At the MACE-MPA-0 (machine-learned potential) level, MnCu4S5 in No. 82 shows an energy of formation of -0.33 eV/atom.

At the hybrid DFT (HSE06) level, Be4MgTe5 in I-4m2 shows a calculated band gap of 2.72 eV.

According to hybrid DFT (HSE06), RaPtCl6 in No. 166 has an energy of formation of -1.34 eV/atom.

At the EAM (force field) level, Fe6PtNi in No. 225 shows an elastic constant C44 of 89.63 GPa and a Poisson's ratio (Hill average) of 0.375.

According to hybrid DFT (HSE06), ordered MgS0.25Se0.75 in No. 25 has a mean electron mass of 0.22 m_e.

At the DFT (r2SCAN) level, TaW4CrN6 in No. 187 shows a density of states within about 0.4 eV of the Fermi level of 0.456 states/eV per atom, a spin polarisation near the Fermi level of 1.92 % and a largest spin moment on one atom of 3.323 μB.

According to WC, Ni4AuAl3 in No. 123 has a density of states within about 0.2 eV of the Fermi level of 0.551 states/eV per atom.

According to r2SCAN+D3(BJ), ordered Hf0.5Ti0.5SSe in No. 164 (biaxially strained by +1% in the (0001) plane) has an energy relative to the unstrained cell of 1.829 meV/atom and a mean in-plane stress, positive in tension of 1.499 GPa.

According to HLE17, Au4Ag2Cd3 in No. 12 ((010) in-plane biaxial strain of -2.4%, no out-of-plane cell relaxation) has a density of states within about 0.2 eV of the Fermi level of 0.276 states/eV per atom.

According to DFT (LDA), Nb3P2 in P4/mbm has a density of states within about 0.2 eV of the Fermi level of 0.682 states/eV per atom.

At the PET-OMat-S (machine-learned potential) level, AlB2-type ZrB2 shows a volume of 10.3 Å³/atom. As measured, it has a volume of 10.18 Å³/atom (diffraction).

According to DFT-PBEsol, NiAs-type PtSn in No. 194 (biaxially strained by +0.75% in the (11-20) plane) has a volume of 20.1 Å³/atom. Experimentally, unstrained PtSn (P63/mmc) has a volume of 19.91 Å³/atom (diffraction).

According to RS-DDH, Ba2SrPbS4 in P2/m (on the lattice of Ba2SrCaS4) has a calculated smallest direct gap of 3.400 eV.

At the TM level, NaBiS2 in No. 160 shows a mean electron mass of 0.24 m_e.

At the rev-vdW-DF2 level, YInI in No. 164 shows an energy of formation of -1.03 eV/atom.

At the DFT (r2SCAN) level, zinc blende CdSe (uniaxial strain ε = +0.75% along [111]) shows a volume of 29.0 Å³/atom. In the lab, unstrained CdSe (P63mc) shows a volume of 28.05 Å³/atom (diffraction).